compound & space group & experiment & method & bulk modulus [GPa] \\
\hline
LuAuOSe & Cmme & - & GGA-PBEsol & 97 \\
CsLaSSe & R3m & - & GGA-PBEsol & 37 \\
AlGaSe5 & I-4 & - & HSE06 hybrid DFT & 20 \\
Y2Se3 & C2/c & - & GGA-PBEsol & 47 \\
ZrTe2S6 & C2/m & - & PET-OMat-S+D3(BJ) (machine-learned potential) & 33 \\
CdO & P4_2/mnm & CdO (Fm-3m): bulk modulus = 147 GPa (powder, high-pressure X-ray diffraction) & GGA-PBEsol & 92 \\
Mo3Cu & Cmmm & - & PET-OMAD-S (machine-learned potential) & 231 \\
Zr5Al & Cmmm & - & HSE06 hybrid DFT & 99 \\
Be4CdS5 & I-4m2 & - & PET-OMAD-S (machine-learned potential) & 85 \\
Tl4GeBi2S & I-42m & - & SevenNet-l3i5 (machine-learned potential) & 37 \\
Ti4WCo3 & P4/mmm & - & EAM (force field) & 146 \\
K2TiTeO6 & Fm-3m & - & GGA-PBEsol & 166 \\
ordered Ga0.2Al0.8As & I-4m2 & - & GGA-PBEsol & 72 \\
ordered Ag2PdGa0.5Al0.5 & P-6m2 & - & GGA-PBEsol & 121 \\
PbAg2Se2 & P-3m1 & - & PET-MAD-S 1.6 (machine-learned potential) & 52 \\
Sc2SbSe & R-3m & - & r2SCAN meta-GGA & 76 \\
NbNi2 & P6/mmm & - & HSE06 hybrid DFT & 210 \\
ordered Ta0.75Nb0.25W0.5Mo0.5 & I4mm & - & GGA-PBEsol & 252 \\
ReVB2 & Amm2 & - & GGA-PBEsol & 341 \\
HfV2C2 & R-3m & - & GGA-PBEsol & 225 \\
Ni2Zn2Ge & P-3m1 & - & GGA-PBEsol & 141 \\
ordered Mg0.5Cd0.5PtO3 & R3 & - & MACE-MPA-0+D3(BJ) (machine-learned potential) & 177 \\
Cs2Ag2HfSeS3 & P1 & - & MACE-MPA-0 (machine-learned potential) & 23 \\
AlGeTe3 & P-31m & - & rVV10 & 29 \\